Computed values

We ran PET-OMat-S (machine-learned potential) on neutral V_N (site 2 of 5) in indium gallium nitride (In2Ga3N5) (Cm) (30-atom supercell, referenced to the pure elements) and found that its formation energy is 2.2 eV.

We ran GGA-PBE on a (010)-oriented surface of scandium indium nitride (ScInN2) (Cmmm) (slab thickness = 4.6 Å) and found that its mean distance to the closest neighbouring atom is 2.205 Å, its slab thickness between the outermost nuclei is 2.404 Å and its shortest interatomic distance is 2.100 Å.

When the (001) surface of cubic NiP2 (Pa-3) (10.8 Å film) is calculated with WC (remark: doubtful: it includes the strain energy of another functional's geometry), the surface energy per unit area is 1.4 J m-2.

We ran r²SCAN on neutral Pb_Te in lead cadmium telluride (PbCdTe2) (R-3m) (28-atom supercell, referenced to the pure elements) and found that its formation energy is 1.9 eV.

In the lab, MnBi2Te4 (R-3m) shows an ordered moment of 4.04 μB (for Mn, 10 K, neutron powder diffraction). We ran LDA on MnBi2Te4 (R-3m) and found that its maximum spin magnetic moment on a single atom is 4.209 μB.

When Al_Zr in potassium zirconium tungsten oxide (K2ZrWO6) (P4/mmm) (site fraction 1/4) is calculated with GGA-PBEsol, the length of lattice vector a is 3.973 Å, the lattice constant c is 8.144 Å, the mean distance between the dopant and its 6 nearest neighbours is 1.985 Å and the lattice volume change on a per-atom basis is -2.711 %.

We ran GGA-PBEsol on neutral Al_Mg in MgAl3 intermetallic (Cmmm) (Mg-rich environment, 32 atoms per supercell) and found that its formation energy is 0.0 eV.

When a (11-20)-oriented surface of hexagonal close-packed Re (slab thickness = 9.6 Å) is calculated with r²SCAN (remark: doubtful: it includes the strain energy of another functional's geometry), the surface energy per unit area is 3.2 J m-2.

When zirconium titanium oxide (ZrTi3O8) (Immm) is calculated with MACE-MPA-0 (machine-learned potential), the volume is 11 Å^3/atom.

As measured, NaAgO (I-4m2) has a volume of 17.37 Å³/atom (diffraction). We ran GGA-PBEsol on sodium silver oxide (NaAgO) (F-43m) and found that its volume is 15 Å^3/atom.

When Sb substituting for Te (next to 1 Mg and 3 Zn) in MgZn3Te4 (Amm2) (under -0.75% of biaxial strain in the (001) plane, 6.25% Sb) is calculated with GGA-PBEsol, the length of lattice vector a is 4.314 Å, the unit-cell edge length b is 8.652 Å, the lattice constant c is 12.50 Å, the mean distance between the dopant and its 4 nearest neighbours is 2.632 Å and the lattice volume change on a per-atom basis is 0.264 %.

When a (0001)-oriented surface of hexagonal LaCl3 (slab thickness = 4.3 Å) is calculated with HSE06, the electron affinity χ is 2.6 eV.

We ran PET-OMat-S (machine-learned potential) on a (110)-oriented surface of Ti4CN3 (P4/mmm) (slab thickness = 6.4 Å) and found that its surface energy per unit area is 1.2 J m-2.

We ran PBE+D3 on Ga_Si in low cristobalite (SiO2) (25% Ga-doped) and found that its net spin magnetic moment per cell is 1 μB and its maximum spin magnetic moment on a single atom is 0.195 μB.

We ran PBE+D3(BJ) on a 2D slab of FePSe3 (R-3) (thickness 1 layer) (remark: doubtful) and found that its electron affinity χ is 4.6 eV.

When a (11-20)-oriented surface of TaSiC2 (R3m) (slab thickness = 6.4 Å) is calculated with LDA, the valence band maximum below the vacuum level is 4.4 eV.

We ran PET-MAD-S 1.6+D3(BJ) (machine-learned potential) on neutral Cu_i in gallium sulfide (GaS) (R-3m) (S-rich environment, 28 atoms per supercell) and found that its formation energy is 1.2 eV.

When indium aluminum antimonide (InAl2Sb3) (Imm2) is calculated with r²SCAN, the theoretical band gap E_g is 1.3 eV.

When Ge2SiC (R3m) is calculated with revPBE, the D(E) averaged from about 0.4 eV below to about 0.4 eV above E_F is 0.136 states/eV per atom.

We ran GGA-PBEsol on Ti3W3Ir2 intermetallic (Pmm2) and found that its formation energy is -0.4 eV per atom.

When hafnium tin tungsten oxide (HfSnW2O10) (Pm) is calculated with rSCAN (remark: doubtful: it includes the strain energy of another functional's geometry), the formation energy is -2.4 eV per atom.

When Sb_Sn (6-fold site) in hafnium tin nitride (Hf3Sn3N8) (R-3m) (site fraction 1/6) is calculated with GGA-PBEsol, the substitutional energy is 0.8 eV.

We ran PBE+D3(BJ) on Zn substituting for Ga (next to 2 As and 2 P) in Ga4P3As (Amm2) (1 in 16) (remark: doubtful: it includes the strain energy of another functional's geometry) and found that its substitutional energy is 0.9 eV.

When gallium indium oxide (GaIn3O6) (Cm) is calculated with GGA-PBE, the electron effective mass is 0.17 mₑ.